compound & space group & case & functional & remark & result & observed \\
\hline
Hf2ZrO6 & P-3m1 & at 15 GPa & DFT (PBE) & - & calculated minimum direct band gap 3.848 eV & - \\
ZrTi$_3$Si$_3$Ge & Pm & under biaxial strain of +2.4% in the (001) plane & DFT (r2SCAN) & - & distance from titanium to the furthest atom in its first coordination sphere 2.949 Å; strain along the (001) plane normal -1.991 % & - \\
Hg$_2$SSe & P3m1 & under biaxial strain of -1.2% in the (0001) plane & MACE-MPA-0 (machine-learned potential) & without LO-TO splitting & highest phonon wavenumber at q = 0 (without LO–TO splitting) 224 cm^-1 & - \\
GeSSe & P3m1 & - & optB88-vdW & - & B$_0$ 38 GPa & - \\
AlInO$_3$ & R$\bar{3}$ & - & PBEsol0 & - & calculated energy band gap 5.0 eV & - \\
h-boron nitride & - & sheared by +2.25% between the [11$\bar{2}$0] and [1$\bar{1}$00] axes & DFT (PBE) & - & calculated minimum direct band gap 3.525 eV & BN (hexagonal layered, P63/mmc): smallest direct gap 6.36 eV (film, 300 K, photocurrent excitation spectroscopy) \\
delta2-molybdenum mononitride & - & under biaxial strain of +1.5% in the (0001) plane & PET-OMat-S (machine-learned potential) & - & strain energy 8.026 meV atom⁻¹; average in-plane normal stress (+ tensile, − compressive) 8.328 GPa & - \\
Sr$_2$GdAu$_2$ & Pnnm & - & PBE+U & - & maximum atom-resolved spin moment 7.010 μ_B & - \\
Ba$_2$GeO$_4$ (barium orthogermanate) & Pnma & - & vdW-DF-cx & doubtful: it includes the strain energy of another functional's geometry & E$_f$ -2.8 eV/atom & - \\
Ba2Hf2Se3Te3 & P-6m2 & - & BLYP & - & E$_f$ -1.4 eV/atom & - \\
InGaAsSb & R3m & under biaxial strain of +1% in the (0001) plane & DFT (PBE) & - & mean atomic volume 30 Å³/atom & - \\
TaRuO$_4$ & P2$_1$/c & - & DFT (PBEsol) & - & E$_f$ -1.9 eV/atom & - \\
NiAs-type nickel(II) telluride & - & under biaxial strain of +1% in the (0001) plane & MACE-MPA-0 (machine-learned potential) & - & strain energy 1.957 meV atom⁻¹; average in-plane normal stress (+ tensile, − compressive) 1.666 GPa & - \\
SbBN$_2$ & Amm2 & using the AlBN$_2$ cell parameters & DFT (LDA) & - & calculated energy band gap 0.0 eV & - \\
VSe$_2$ (vanadium diselenide) & - & two-dimensional structure & rSCAN & - & maximum atom-resolved spin moment 1.086 μ_B & - \\
Sc$_6$InN$_7$ & R$\bar{3}$m & under biaxial strain of +1% in the (0001) plane & DFT (PBEsol) & - & unit cell dimension a 3.220 Å; cell parameter along the c axis 54.09 Å; density 4.951 g/cm^3; mean nearest-neighbor separation 2.254 Å; shortest bond length from In to its first coordination sphere 2.309 Å; distance from indium to the furthest atom in its first coordination sphere 2.309 Å & - \\
L12 NbRh$_3$ & - & - & PET-OMat-S (machine-learned potential) & - & E$_f$ -0.5 eV/atom & - \\
Sc2InGaO6 & P-3m1 & +1% biaxial strain in the (0001) plane & DFT (PBEsol) & - & static relative permittivity 30 & - \\
InSb (indium antimonide) & P4/mmm & optimized from a Cmmm geometry & DFT (PBE) & doubtful: it includes the strain energy of another functional's geometry & E$_f$ 0.1 eV/atom & InSb (zincblende, F-43m): formation enthalpy -30.5 kJ/mol (300 K) \\
Co & Fm-3m & - & DFT (r2SCAN) & - & mean atomic volume 11 Å³/atom & volume 11.17 Å³/atom (diffraction) \\
AuPd$_3$ & I4/mmm & - & PW91 & - & near-Fermi-level density of states (DOS, window half-width ≈ 0.2 eV) 1.397 states/eV per atom; average electron speed at the Fermi level 2.524 10⁵ m/s & - \\
Ba2FeWO6 & Fm-3m & - & DFT (PBEsol) & - & mean atomic volume 13 Å³/atom & volume 13.46 Å³/atom (diffraction) \\
YMn4Ni3O12 & Im-3 & - & PBE+U & - & E$_f$ -1.9 eV/atom & - \\
21R-SiC & R3m & +1% biaxial strain in the (0001) plane & PET-MAD-S 1.6 (machine-learned potential) & - & mean atomic volume 11 Å³/atom & unstrained SiC (P3m1): volume 10.34 Å³/atom (diffraction) \\